Simulation summary

We ran PBE on monoclinic PbSnPCl (P2/m) and found that its bulk modulus is 41 GPa.
We ran PBE on As substituting for Ge (next to 2 Ni, 3 Pd and 1 Pt) in PtPd2NiGe4 (Pm) (12.5% As) and found that its density of states within about 0.4 eV of the Fermi level is 0.356 states/eV per atom.
We ran PBE+D3(BJ) on vanadium replacing tin (next to 3 S and 3 Se) in trigonal Sn2S3Se (P3m1) (1 in 8) (remark: doubtful: the moment doesn't fit the electron count, so bands are partly filled on this k-mesh) and found that its net spin moment of the cell is 0.880 μB and its largest spin moment on one atom is 0.815 μB.
We ran MEAM (force field) on the cubic aluminum nitride(110) surface (Fm-3m) (10.1 Å film) and found that its surface energy is 2.7 J/m².
We ran HSEsol on bismuth replacing manganese (BiMn) in galaxite (manganese aluminate) (1 in 8) and found that its calculated widest gap near the Fermi level is 3.751 eV, its calculated gap between filled and empty levels is 0.642 eV, its net spin moment of the cell is 4 μB and its largest spin moment on one atom is 4.483 μB.
We ran PBEsol on the (10-10) surface of wurtzite GaAs (P63mc) (6.9 Å film) and found that its surface energy is 0.6 J/m². In the lab, GaAs (F-43m) shows a surface energy of 0.76 J/m² ((110) face, fracture surface energy).
We ran PBEsol on MnVSi2 (P21) and found that its calculated band gap is 0.0 eV.
We ran LAK on tungsten and found that its calculated band gap is 0.0 eV. Experiment gives it a band gap of 0 eV (a metal, no gap).